First-principles data

| Crystal | Symmetry | Case | measured | Functional | Remark | Result |
|---|---|---|---|---|---|---|
| LaScTe | - | film, in (100) orientation,, thickness: approx. 9 Å, indexing: ordered cell, substitution: Nb for outermost Sc | - | r²SCAN | - | WF 3.0 eV |
| monoclinic Sn2Ge2TeSe3 | Cm | - | - | PET-OMat-S (machine-learned potential) | - | polycrystalline shear wave velocity 1.615 km/s; Debye temperature derived from elastic moduli 176.7 K |
| rhombohedral zinc silicon nitride (ZnSiN2) | R3m | Si-site Al, site fraction 1/7 | - | optB88-vdW | doubtful: it includes the strain energy of another functional's geometry | substitution energy -1.1 eV |
| tetragonal In5P3Sb2 | I-4m2 | - | - | PET-OMAD-S (machine-learned potential) | - | ΔH_f -0.1 eV atom⁻¹ |
| (010)-oriented orthorhombic RbYCdAs2 surface | Cmc2_1 | 22.5-Å-thick slab | - | PBE0@PBE | - | E_vac − E_CBM 2.5 eV |
| GaTe | - | sheet | - | GGA-PBEsol | - | lattice parameter a 4.051 Å; distance between the outermost atomic planes 4.987 Å |
| trigonal Sc2InN3 | P-3m1 | - | - | GGA-PBE | doubtful: it includes the strain energy of another functional's geometry | ΔH_f -1.3 eV atom⁻¹ |
| trigonal diniobium carbide (Nb2C) | P-3m1 | (10-10) face, 13.6-Å-thick slab | - | PET-OMat-S (machine-learned potential) | - | surface energy per unit area 2.8 J/m² |
| LaLuO3 | P3m1 | (11-20) surface, 7.5 Å film | LaLuO3 (Pnma): optical gap 5.6 eV (at an unstated temperature, on a single crystal) | HSE06@PBE | - | calculated energy gap 4.3 eV |
| trigonal magnesium alanate (MgAl2H8) | P-3m1 | - | formation enthalpy -23.1 kcal/mol | DFT-LDA | - | ΔH_f -0.1 eV atom⁻¹ |
| BiSbTe3 | - | neutral antisite Sb on the Te sublattice (next to 3 Bi and 3 Sb) in a sheet, 20-atom supercell, elemental reference states | - | GGA-PBEsol | - | defect formation energy 1.1 eV |
| NbTaC2 | P4/mmm | (110) surface, 4.4 Å film | - | GGA-PBE | - | surface energy per unit area 1.7 J/m² |
| monoclinic ZnPS3 | C2/m | S-site Se (site 1 of 2), site fraction 1/18 | undoped ZnPS3 (C2/m): band gap 3.5 eV | DFT-LDA | - | calculated max. energy gap near E_F 1.595 eV; calculated E_gap (HOMO-LUMO) 1.595 eV |
| cubic Cd3AgZn4 | Im-3m | - | - | vdW-DF2 | - | DOS near E_F (about ±0.4 eV) 0.286 states/eV per atom |
| SrZrO2 | R3m | (11-20) surface, 7.3 Å film | - | HSE | doubtful | VBM depth below vacuum 2.7 eV |
| (001)-oriented orthorhombic palladium monogermanide surface | - | 12.4-Å-thick slab | - | GGA-PBEsol | - | surface energy per unit area 1.4 J/m² |
| tetragonal ZrTiN2 | P4/mmm | neutral Ti vacancy defect, 32-atom supercell | - | GGA-PBE | - | average outward relaxation of the first-neighbor shell around the defect 0.124 Å; largest host-atom relaxation distance 0.124 Å |
| trigonal Mg3CdZn2O6 | P3m1 | neutral antisite Mg on the Zn sublattice (site 1 of 2), 36-atom supercell, elemental reference states | - | SevenNet-0 (machine-learned potential) | - | defect formation energy -2.3 eV |
| monoclinic PbGeO2 | Pc | atomically thin sheet, 1-layer | - | rev-vdW-DF2 | - | E_vac − E_CBM 2.5 eV |
| HfGeO4 | C2/c | neutral Ge-on-Hf antisite, 24-atom cell, from the pure elements | - | PET-OMat-S (machine-learned potential) | - | defect formation energy 8.1 eV |
| WMoN | I-4m2 | - | - | DFT-LDA | - | DOS near E_F (about ±0.2 eV) 0.653 states/eV per atom |
| orthorhombic SrCa3As2H2 | Fmmm | - | - | GGA-PBEsol | - | volume per atom 22 Å3/atom |
| (001)-oriented alpha-strontium disilicide surface | - | 9.8-Å-thick slab | - | PET-OMAD-S (machine-learned potential) | - | surface energy per unit area 0.8 J/m² |
| orthorhombic Mg2Hg2SeS3 | Fmm2 | - | - | PBEsol+D3(BJ) | - | calculated energy gap 1.2 eV |